ZnAlAsSe in R3m
functional: TASK
theoretical band gap: 2.87 eV

Mg3TiO2(BO3)2 in Pmc2_1
functional: DFT-HSE06
theoretical band gap: 4.15 eV

Pt2Se3 in C2/m
functional: DFT-r2SCAN
theoretical band gap: 0.00 eV

Ba2WO5 in Pnma
functional: DD-r2SCANH with spin-orbit coupling
theoretical band gap: 5.16 eV
expt.: band gap = 3.9 eV (powder, UV-vis diffuse reflectance)

MgHfBr6 in P-31c
functional: DFT-HSE06
theoretical band gap: 4.30 eV

AgHgBr3 in Cmc2_1
functional: DFT-HSE06
theoretical band gap: 1.96 eV

ZrNi2B2 in I4/mmm
functional: DFT-r2SCAN
theoretical band gap: 0.00 eV

Lu8Y7MnO24 in C2/m
functional: r2SCAN0
theoretical band gap: 4.27 eV

PbDyCuSe3 in Pnma
functional: DFT-HSE06
remark: 4f levels left out
theoretical band gap: 2.08 eV

LiU3O8 in P-6
functional: DFT-HSE06
theoretical band gap: 3.51 eV

Tm3Cu4Si4 in Immm
functional: DFT-r2SCAN
remark: 4f levels left out
theoretical band gap: 0.00 eV

ordered Sc0.25Al0.75N in Cm
functional: DD-RSH-CAM
theoretical band gap: 5.66 eV